Computed values

[GW (G0W0@PBE)] CdZnCl4 (P2/m): calculated minimum direct energy gap = 5.649 eV
[r2SCAN] ScInN2 (R-3m), +1.5% strain applied along the [1-100] axis: calculated minimum direct energy gap = 2.703 eV
[AM05] ScPb2SbO6 (Imm2), (100)-plane biaxial strain: -0.8%: calculated minimum direct energy gap = 2.907 eV
[GW (G0W0@PBE)] ZrCl4 (P2/c), at 6 gigapascals: calculated minimum direct energy gap = 5.025 eV
[HSEsol] cubic Na3Sb (Fm-3m): calculated minimum direct energy gap = 1.129 eV [experimental value: Na3Sb (hexagonal, P63/mmc): band gap 1.1 eV (n-type photocathode)]
[revPBE] Ag2LiCl2Br (P3m1), -1.5% biaxial strain in the (0001) plane: calculated minimum direct energy gap = 1.981 eV
[PBEsol] HfSiO4 (P21), under biaxial strain of -3% in the (001) plane, other dimensions fixed: calculated minimum direct energy gap = 4.802 eV
[rev-vdW-DF2] Ga2AsBr (R3m), under biaxial strain of +1% in the (0001) plane, other dimensions fixed: calculated minimum direct energy gap = 1.106 eV
[PBEsol] Ba2PbO4 (I4/mmm), at the lattice parameters of Ba2HfO4: calculated minimum direct energy gap = 1.906 eV
[GW (G0W0@PBEsol)] Si5Ge3 (P-43m), -2.25% strain applied along the [110] axis: calculated minimum direct energy gap = 0.634 eV
[LDA] ZrNBr, 2D form, ε_biax = -2% in plane: calculated minimum direct energy gap = 1.966 eV
[HSE06+SOC] LiAuCl2 (R-3m), at 9 gigapascals: calculated minimum direct energy gap = 2.992 eV
[PBE+SOC] Ca3AsSb (Pm-3m): calculated minimum direct energy gap = 0.324 eV
[optB88-vdW] Al7As4Sb3 (R3m): calculated minimum direct energy gap = 0.490 eV
[HSE06@PBE] InAlO3 (R32), (10-10)-plane biaxial strain: +2%: calculated minimum direct energy gap = 4.318 eV
[r2SCAN] diamond (C), (001)-plane biaxial strain: +2.4%: calculated minimum direct energy gap = 5.218 eV [experimental value: unstrained C (diamond, Fd-3m): smallest direct gap 7.3 eV (Γ25'v to Γ15c)]
[LDA] PbSiCl6 (C2): calculated minimum direct energy gap = 3.428 eV
[HSE06] HfSnSi2O8 (I-4m2): calculated minimum direct energy gap = 4.265 eV
[PBE0] In3Ga2P2As3 (R3m), at 3 gigapascals: calculated minimum direct energy gap = 1.508 eV
[PBE] NaYbTe2 (R-3m) (remark: 4f levels left out): calculated minimum direct energy gap = 2.349 eV
[HSE06@PBE] fluorite-type SiO2 (Fm-3m): calculated minimum direct energy gap = 3.676 eV [experimental value: SiO2 (P42/mnm): optical gap 8.75 eV (single crystal, 290 K, optical absorption threshold)]
[HSE03] InAlP2 (R3m), (0001)-plane biaxial strain: -2%: calculated minimum direct energy gap = 1.785 eV [experimental value: In0.5Al0.5P (zincblende random alloy, F-43m): smallest direct gap 2.6 eV (film, low-temperature optical absorption)]
[HSE06@PBE] β-H2CdO2, (0001)-plane biaxial strain: -2.4%: calculated minimum direct energy gap = 3.711 eV
[mBJ] MgGeO3 (R32), under biaxial strain of +1.6% in the (11-20) plane, other dimensions fixed: calculated minimum direct energy gap = 4.643 eV [experimental value: unstrained MgGeO3 (Pbca): optical gap 5.68 eV (polycrystal, 295 K, diffuse reflectance)]
[PBE] Pb2ZrTiO6 (P4mm), +1.5% uniaxial strain along [110]: calculated minimum direct energy gap = 2.942 eV
[LDA] Y2ScInN4 (P2/m), under biaxial strain of -2.4% in the (001) plane, other dimensions fixed: calculated minimum direct energy gap = 0.530 eV
[PBEsol] Al4P2AsSb (Pmm2): calculated minimum direct energy gap = 0.644 eV
[rev-vdW-DF2] TiO2 (P3221), (0001)-plane biaxial strain: -0.8%: calculated minimum direct energy gap = 3.429 eV [experimental value: unstrained TiO2 (anatase, I41/amd): smallest direct gap 3.98 eV (experiment quoted from earlier work)]
[PBE+rVV10L] In3GaSe3S (P3m1), (0001)-plane biaxial strain: -2.4%: calculated minimum direct energy gap = 0.852 eV
[HSE06@PBE] Mg2SnSiN4 (I-4), (001)-plane biaxial strain: +4.5%: calculated minimum direct energy gap = 3.447 eV
[HSE06@PBE] Na2KTlF6 (Fm-3m): calculated minimum direct energy gap = 5.608 eV
[optB86b-vdW] WTe2, sheet, +1% biaxial strain in its plane: calculated minimum direct energy gap = 1.029 eV